Calculated properties

Crystal & Symmetry & System & Method & Remark & Result & experimental value \\
\hline
Al$_2$AsP & R3m & under biaxial strain of +2.4% in the (0001) plane & PET-MAD-S 1.6 (machine-learned potential) & - & volume 22.5 Å³ per atom & - \\
Fe$_2$GdO$_6$Y & Pmc2$_1$ & - & PBE+U & - & lattice constant a 7.730 Å; lattice constant b 5.357 Å; lattice constant c 5.649 Å & - \\
CoPtSi$_2$ & P2$_1$ & - & LDA & - & density of states within about 0.2 eV of the Fermi level 0.394 states/eV per atom & - \\
BaO$_6$PbZr$_2$ & Pmm2 & under biaxial strain of +3% in the (001) plane & LAK & - & calculated band gap 3.66 eV & - \\
PdReTe$_4$ & P$\bar{3}$m1 & - & r²SCAN & - & density of states within about 0.2 eV of the Fermi level 0.843 states/eV per atom & - \\
iron platinum & R$\bar{3}$m & - & GGA-PBE & - & density of states within about 0.2 eV of the Fermi level 0.813 states/eV per atom; mean Fermi velocity 4.254 10⁵ m/s; spin polarisation near the Fermi level -54.92 %; largest spin moment on one atom 2.890 μB & FePt (CuAuI type, P4/mmm): ordered moment 2.8 μB (for Fe, 300 K, atomically ordered) \\
ScInGa2S6 & P-3m1 & - & GGA-PBE & without LO-TO splitting & top optical phonon 341 cm⁻¹ & - \\
MoN$_2$Ti & P$\bar{3}$m1 & in the unit cell of ZrMoN$_2$ & r²SCAN & doubtful & density of states within about 0.2 eV of the Fermi level 0.351 states/eV per atom & - \\
CuO$_2$Zn & P3m1 & - & GGA-PBEsol & - & elastic constant C33 218.8 GPa; elastic constant C44 19.00 GPa & - \\
lithium & Im$\bar{3}$m & body-centred cubic before optimization & PBE+D3(BJ) & - & bulk modulus 16 GPa & bulk modulus 11.6 GPa (300 K) \\
lanthanum aluminate & P3m1 & - & GGA-PBE & - & volume 13.8 Å³ per atom & LaAlO3 (Pm-3m): volume 11.08 Å³/atom (diffraction) \\
HgMgTe$_3$Zn & Imm2 & under uniaxial strain of +1% in the [010] direction & GGA-PBEsol & - & volume 31.9 Å³ per atom & - \\
CHfN$_2$Zr$_2$ & P3m1 & - & GGA-PBE & - & energy of formation -1.53 eV per atom & - \\
PbSeTeZn & Pmm2 & - & HSE06 & doubtful: so small a gap may close between the k-points & calculated band gap 0.08 eV & - \\
NbNiPt & Imm2 & - & MACE-MPA-0 (machine-learned potential) & - & bulk modulus 218 GPa & - \\
Cd2SSe & P3m1 & - & WC & - & energy of formation -0.60 eV per atom & - \\
S$_2$TeZn$_3$ & I$\bar{4}$m2 & under biaxial strain of -1.5% in the (001) plane & SevenNet-0 (machine-learned potential) & - & volume 22.9 Å³ per atom & - \\
NiCuAl2 & P2/m & +1% biaxial strain in the (001) plane & PET-OMat-S (machine-learned potential) & - & energy relative to the unstrained cell 2.016 meV/atom; mean in-plane stress, positive in tension 2.425 GPa & - \\
CN$_2$Ta$_3$ & C2/m & under uniaxial strain of +0.5% in the [100] direction & GGA-PBEsol & - & volume 10.7 Å³ per atom & - \\
C$_3$PbSi$_3$Sn & R3m & - & vdW-DF-cx & - & volume 15.3 Å³ per atom & - \\
Cd$_7$HgS$_6$Te$_2$ & P3m1 & - & HSE06 & - & calculated band gap 0.40 eV & - \\
rock-salt hafnium nitride & - & - & GGA-PBE & without LO-TO splitting & top optical phonon 488 cm⁻¹ & - \\
manganese pyrophosphate & P2$_1$/c & under biaxial strain of -1.6% in the (001) plane & RPBE & not the ground state & hole mass (harmonic mean over directions) 1.697 m_e; largest spin moment on one atom 4.563 μB & - \\
MoW$_4$ & R$\bar{3}$m & - & rev-vdW-DF2 & - & energy of formation 0.00 eV per atom & - \\